- IrFe5 [C2/m]: r2SCAN density of states within about 0.2 eV of the Fermi energy 1.479 states/eV per atom
- ScIrCoGe [No. 216]: HSE06 density of states within about 0.2 eV of the Fermi energy 0.256 states/eV per atom, spin polarization near the Fermi level 66.30 %, maximum site-projected spin moment 1.581 μ_B
- ZnHg2SSe2 [No. 156], pressurized to 3 GPa: r2SCAN density of states within about 0.2 eV of the Fermi energy 0.398 states/eV per atom
- Au2CuIn [No. 225]: r2SCAN density of states within about 0.2 eV of the Fermi energy 0.252 states/eV per atom, average electron speed at the Fermi level 13.95 10⁵ m/s, relative total energy (Pmmn phase taken as zero) 21.42 meV/atom
- V3W3RhGa [No. 146]: optB86b-vdW density of states within about 0.2 eV of the Fermi energy 1.327 states/eV per atom
- Rh [No. 166]: TASK density of states within about 0.2 eV of the Fermi energy 1.452 states/eV per atom, average electron speed at the Fermi level 4.248 10⁵ m/s
- monoclinic NbTe2, (010)-plane biaxial strain: +4.5%, cell clamped out of plane: WC density of states within about 0.2 eV of the Fermi energy 0.496 states/eV per atom
- Hf3IrPdIn3 [No. 174]: HSE03 density of states within about 0.2 eV of the Fermi energy 0.345 states/eV per atom
- Sr4CaZn [No. 123], (001) biaxial strain, ε = -3.6%: PBEsol+D3(BJ) density of states within about 0.2 eV of the Fermi energy 1.122 states/eV per atom
- MnB4 [Immm], -1.2% biaxial strain in the (100) plane: r2SCAN density of states within about 0.2 eV of the Fermi energy 0.098 states/eV per atom, spin polarization near the Fermi level -23.99 %, maximum site-projected spin moment 0.706 μ_B, strain energy per atom 5.468 meV/atom, avg. in-plane stress (+ = tension) -9.997 GPa
- TiNiSi3 [No. 65]: r2SCAN density of states within about 0.2 eV of the Fermi energy 0.264 states/eV per atom
- Zr4MoN4 [I4/m]: PBEsol density of states within about 0.2 eV of the Fermi energy 0.234 states/eV per atom
- Ba2Cu3Se2Te2 [No. 139]: r2SCAN density of states within about 0.2 eV of the Fermi energy 0.137 states/eV per atom
- Pt4Ni5 [I4/mmm], +1.6% biaxial strain in the (001) plane, other dimensions held: BEEF-vdW density of states within about 0.2 eV of the Fermi energy 1.572 states/eV per atom, spin polarization near the Fermi level -61.11 %, maximum site-projected spin moment 0.791 μ_B
- In4C3 [No. 166], uniaxial [11-20] strain of +4.5%, laterally clamped: PBEsol density of states within about 0.2 eV of the Fermi energy 0.063 states/eV per atom, strain energy per atom 18.84 meV/atom, uniaxial normal stress (compression negative) 7.762 GPa
- AgCuBi [I4/mmm], -2.4% uniaxial strain along [100]: TPSS density of states within about 0.2 eV of the Fermi energy 0.415 states/eV per atom
- ordered AsGaS1.5Te1.5 [No. 160]: r²SCAN+rVV10 density of states within about 0.2 eV of the Fermi energy 0.131 states/eV per atom
- SiC [No. 115], (001) biaxial strain, ε = +1%: GFN1-xTB (tight binding) density of states within about 0.2 eV of the Fermi energy 0.360 states/eV per atom, strain energy per atom 1.434 meV/atom, avg. in-plane stress (+ = tension) 1.548 GPa
- Sr2MnReO6 [No. 225]: PBEsol (remark: doubtful) density of states within about 0.2 eV of the Fermi energy 0.356 states/eV per atom, spin polarization near the Fermi level -13.69 %, maximum site-projected spin moment 2.857 μ_B
- TiZrTaSe6 [No. 156], (0001) biaxial strain, ε = -3%: rVV10 density of states within about 0.2 eV of the Fermi energy 0.411 states/eV per atom, strain energy per atom 17.98 meV/atom, avg. in-plane stress (+ = tension) -4.191 GPa
- TaNb6Au [Amm2]: r2SCAN density of states within about 0.2 eV of the Fermi energy 0.775 states/eV per atom
- tetrataenite (FeNi), pressurized to 4 GPa: r2SCAN density of states within about 0.2 eV of the Fermi energy 0.579 states/eV per atom, average electron speed at the Fermi level 5.325 10⁵ m/s, spin polarization near the Fermi level -54.67 %, maximum site-projected spin moment 2.866 μ_B; vs experiment: Fe0.5Ni0.5 (alloy, Fm-3m) at ambient pressure: ordered moment 2.6 μB (for Fe, neutron diffraction and magnetometry)
- Ta5VCr2 [I4/mmm]: AM05 density of states within about 0.2 eV of the Fermi energy 1.338 states/eV per atom
- Mo3C2 [No. 127]: LDA density of states within about 0.2 eV of the Fermi energy 0.647 states/eV per atom
- MoIr3 [P63/mmc], +3% uniaxial strain along [1-100]: HSE03 density of states within about 0.2 eV of the Fermi energy 0.547 states/eV per atom
- GeSeTe [No. 71], pressurized to 4.5 GPa: HISS density of states within about 0.2 eV of the Fermi energy 0.182 states/eV per atom
- PdO2F [C2221], +3% biaxial strain in the (010) plane: LDA density of states within about 0.2 eV of the Fermi energy 0.517 states/eV per atom
- Pt2In [P63/mmc], at 10 GPa: HSE06 density of states within about 0.2 eV of the Fermi energy 0.196 states/eV per atom
- WCo7 [No. 225], same cell size and shape as WCu7: optB88-vdW density of states within about 0.2 eV of the Fermi energy 1.083 states/eV per atom, spin polarization near the Fermi level -72.33 %, maximum site-projected spin moment 1.969 μ_B
- MgLa2NiIn [No. 123], shear strain of +3% between the [110] and [001] directions: HSE12s density of states within about 0.2 eV of the Fermi energy 0.637 states/eV per atom, strain energy per atom 1.985 meV/atom, shearing stress 0.738 GPa
- body-centered cubic Li: r²SCAN+D3(BJ) density of states within about 0.2 eV of the Fermi energy 0.433 states/eV per atom, average electron speed at the Fermi level 9.299 10⁵ m/s, isotropic shear modulus μ (Hill approximation) 4.31 GPa, Young's modulus (Voigt–Reuss–Hill average) 11.74 GPa, stiffness matrix element C11 14.97 GPa, stiffness matrix element C12 13.51 GPa; vs experiment: shear modulus 4 GPa (298 K, Hill average of elastic constants measured by nanoindentation), Young's modulus 11.7 GPa (bcc), C11 13.5 GPa (cubic, single crystal, 298 K, adiabatic), C12 11.44 GPa (bcc, single crystal, 298 K)
- Fe2Pd2Ni3 [No. 12], (001)-plane biaxial strain: +1.6%, cell clamped out of plane: SOGGA density of states within about 0.2 eV of the Fermi energy 1.000 states/eV per atom, spin polarization near the Fermi level -71.63 %, maximum site-projected spin moment 2.887 μ_B